First-principles data

1. ceria (CeO2) (space group Fm-3m): SevenNet-l3i5 (machine-learned potential) volume 14 Å³/atom; vs observed: volume = 13.18 Å³/atom (298 K, diffraction)